First-principles data

DFT-PBEsol run on Nb3Pd2 (I4/mmm), +1.5% biaxial strain in the (001) plane finished: average volume per atom = 16.4 Å³/atom
DFT-PBEsol run on magnesium antimonide Mg₇Sb (P-6m2) finished: computed band gap E_g = 0.00 eV
DFT-r2SCAN run on potassium barium bismuth antimonide K₂Ba₂BiSb (P-4m2), -2.25% biaxial strain in the (100) plane finished: static dielectric constant ε_0 = 9.0
DFT-HSE06 run on L11 PtCu (R-3m), +4.5% biaxial strain in the (11-20) plane, other dimensions held finished: electronic density of states near the Fermi level (within about 0.2 eV) = 0.331 states/eV per atom, Fermi-surface average of v_F = 10.11 10⁵ m/s, ΔE vs. the undeformed cell = 69.54 meV/atom, half-trace of the in-plane stress tensor (compression negative) = 15.93 GPa
DFT (LDA) run on InGa₅P₅Sb (P3m1), on the lattice of InGa5As5Sb finished: computed band gap E_g = 0.00 eV
DFT-PBEsol run on Ruddlesden-Popper Sr₂TiO₄ (I4/mmm), +1.5% biaxial strain in the (110) plane finished: softest optical mode frequency at q = 0 (negative if unstable) = 98.97 1/cm, mean phonon thermal conductivity κ_ph at a temperature of 300 K = 4.468 W m-1 K-1, basal-plane (⊥ c) lattice thermal conductivity at room temperature = 5.046 W m-1 K-1, c-axis phonon thermal conductivity κ_ph at room temperature = 3.312 W m-1 K-1, average lattice thermal conductivity of the isotopically pure crystal at room temperature = 4.480 W m-1 K-1 [measured: Sr2TiO4 (I4/mmm): thermal conductivity = 2.9 W/(m K) (film, 200 nm, along c, 295 K, time-domain thermoreflectance)]
DFT-PBEsol run on CaPdAuP2 (I-4m2) finished: average volume per atom = 17.3 Å³/atom
PET-OMAD-S (machine-learned potential) run on Sc-Al compound Sc₂Al (I4/mmm) finished: formation energy per atom = -0.29 eV atom⁻¹
DFT-r2SCAN run on W-Mo-Pt compound WMoPt₂ (P4/mmm), on the lattice of WMoRh2 finished: average nearest-neighbor distance ⟨d_NN⟩ = 2.731 angstrom, mean distance between the platinum site and the 12 closest atoms = 2.741 angstrom
DFT-HSE06 run on Ba-Sr-Ag compound BaSrAg (I4mm) finished: average volume per atom = 42.1 Å³/atom
DFT-PBEsol run on Rb₂MoI₄Br₂ (I4/mmm) finished: average volume per atom = 36.4 Å³/atom
DFT-PBEsol run on CsBrI₂ (R-3m) (remark: without LO-TO splitting) finished: highest phonon wavenumber at q = 0 (without LO–TO splitting) = 150 1/cm
DFT-r2SCAN run on La-Ag-Ga compound LaAgGa₂ (R-3m) finished: softest optical mode frequency at q = 0 (negative if unstable) = 86.04 1/cm, phonon-limited in-plane resistivity ρ_ab at room temperature = 23.57 μΩ-cm, c-axis ρ_e-ph at room temperature = 38.60 μΩ-cm, EPC constant λ = 0.420, 300 K electron mean free path = 6.728 nm
DFT-PBEsol run on Cu₂CdGeSeTe₃ (Cm) finished: bulk modulus = 56 GPa
DFT-HSE06 run on BaSr₅SSe₃Te₂ (Cm), -2.4% uniaxial strain along [100], other dimensions held finished: computed band gap E_g = 2.56 eV
DFT-r2SCAN run on Fe-Pd-Ni compound Fe₂Pd₃Ni (C2/m) finished: magnetic moment = 1.41 μB per atom
MS1 run on Zr-Pd-Sn compound ZrPdSn (P6₃/mmc) finished: average volume per atom = 19.0 Å³/atom [measured: ZrPdSn (F-43m): volume = 21.05 Å³/atom (diffraction)]
MS2 run on Sr-Mg-Cu compound SrMg₂Cu₂ (I4/mmm) (remark: doubtful: it includes the strain energy of another functional's geometry) finished: formation energy per atom = -0.02 eV atom⁻¹
DFT (LDA) run on ScPdAu4 (C2/m) finished: electronic density of states near the Fermi level (within about 0.2 eV) = 0.431 states/eV per atom
MACE-MPA-0+D3(BJ) (machine-learned potential) run on dehydroxylated pyrophyllite (Al₂Si₄O₁₁) (P-1) finished: average volume per atom = 13.2 Å³/atom [measured: volume = 13.06 Å³/atom (diffraction)]
DFT-HSE06 run on InAl₂P₂Sb (Cm) finished: directional harmonic mean hole mass ⟨1/m_h*⟩⁻¹ = 0.229 m₀
LAK run on Pt-Hg compound Pt₃Hg₂ (P-3m1) (remark: doubtful: it includes the strain energy of another functional's geometry) finished: formation energy per atom = 0.35 eV atom⁻¹
SevenNet-0 (machine-learned potential) run on aluminum gallium titanium oxide Al₃GaTiO₈ (Cm) finished: polycrystalline shear modulus in the Voigt-Reuss-Hill approximation = 73.73 GPa, Hill Young's modulus E_H = 191.0 GPa, largest normal-mode wavenumber at the simulation cell's Brillouin-zone center = 801.0 1/cm, Ga₄TiO₈–Al₄TiO₈ mixing energy (C2/m endmembers as reference) = 3.547 meV/atom, Poisson's ratio (Hill) = 0.295, longitudinal sound speed in the polycrystalline material = 8.111 km/s
DFT-HSE06 run on AgAlSe2 (P3m1), +0.75% uniaxial strain along [1-100] finished: computed band gap E_g = 1.85 eV [measured: unstrained AgAlSe2 (chalcopyrite, I-42d): band gap = 2.55 eV]